DFT results

crystal  symmetry  method  remark  result  measured
pyrochlore Y2Ti2O7  Fd-3m  LAK  -  lattice parameter a 10.174 Å  a = 10.095 Å (pyrochlore, X-ray diffraction)
Tl2Cd2(SO4)3  P213  BEEF-vdW  -  lattice parameter a 10.659 Å  a = 10.374 Å (diffraction)
cubic Sc2O3  Ia-3  DFT (PBE)  -  lattice parameter a 9.893 Å  a = 9.845 Å (cubic)
alpha-Sn  Fd-3m  B3LYP  -  lattice parameter a 6.673 Å  a = 6.491 Å (cubic (FCC lattice))
spinel iron chromite  -  revPBE+D3  D3 may have made this false  lattice parameter a 8.334 Å  a = 8.378 Å (spinel, 298 K)
vysotskite (palladium sulfide)  -  B3LYP  -  lattice parameter a 6.583 Å; cell parameter along the c axis 6.735 Å  a = 6.443, c = 6.623 Å (tetragonal)
half-Heusler ZrCoSb  -  r2SCAN meta-GGA  -  lattice parameter a 6.065 Å  a = 6.068 Å (MgAgAs type (half-Heusler))
RhSn₂  I4/mcm, #140  rev-vdW-DF2  -  lattice parameter a 6.455 Å; cell parameter along the c axis 5.736 Å  a = 6.41, c = 5.65 Å (CuAl2 type (C16))
α-molybdenum disilicide  I4/mmm, #139  r2SCAN-L  -  lattice parameter a 3.211 Å; cell parameter along the c axis 7.829 Å  a = 3.2, c = 7.861 Å (tetragonal CaC2 type)
Ce3Pd3Bi4  I-43d  rev-vdW-DF2  -  lattice parameter a 9.991 Å  a = 10.052 Å (X-ray diffraction)
tetradymite-type Sb2Te2Se  R-3m  optB86b-vdW  -  lattice parameter a 4.225 Å; cell parameter along the c axis 29.870 Å  a = 4.178, c = 29.896 Å (rhombohedral tetradymite, 300 K, hexagonal setting, powder XRD)
gamma-copper(I) iodide  -  PBE+D3  -  lattice parameter a 5.971 Å  a = 6.043 Å (sphalerite, 298 K)
strontium peroxide  I4/mmm, #139  optB86b-vdW  -  lattice parameter a 3.533 Å; cell parameter along the c axis 6.695 Å  a = 3.567, c = 6.616 Å (tetragonal CaC2 type)
zinc blende indium phosphide  F4̄3m, #216  HSEsol  -  lattice parameter a 5.852 Å  a = 5.87 Å (300 K)
Ba₂GdInSe₅  Cmc2₁, #36  vdW-DF3-opt2  -  lattice parameter a 4.290 Å; b-axis lattice constant 18.762 Å; cell parameter along the c axis 13.241 Å  a = 4.269, b = 18.79, c = 13.269 Å (153 K, diffraction, on the paper's own axes)
Fe2P-type Pt₂Ge  -  revPBE  -  lattice parameter a 6.840 Å; cell parameter along the c axis 3.569 Å  a = 6.68, c = 3.53 Å (Fe2P type)